HfSe2, sheet, +2.4% uniaxial strain in its plane, at right angles to a shortest lattice vector; PBEsol; energy relative to the unstrained cell: 4.699 meV/atom; uniaxial stress, positive in tension: 1.617 N/m
InAl3N3As in P3m1, +1% biaxial strain in the (0001) plane; PBEsol; density of states within about 0.2 eV of the Fermi level: 0.114 states/eV per atom; energy relative to the unstrained cell: 1.746 meV/atom; mean in-plane stress, positive in tension: 2.060 GPa
InAlO3 in I4/mcm; PBE; formation energy: -2.07 eV/atom
NaMgAlO3 in C2/c; PBE; calculated smallest direct gap: 2.673 eV
InScNP in P3m1, +0.75% biaxial strain parallel to (0001); PBE; lowest optical phonon at the zone centre (negative if imaginary): 93.53 cm⁻¹
fluorite IrO2 in Fm-3m; PBEsol; volume: 9.8 Å³/atom [lab value: IrO2 (P42/mnm): volume 10.68 Å³/atom (diffraction)]
CdTeMoO6, sheet; PBEsol; calculated band gap: 3.23 eV
Cs2Ni2Cl3I3 in Cm, spin-polarized, FM; PBEsol; largest spin moment on one atom: 1.374 μB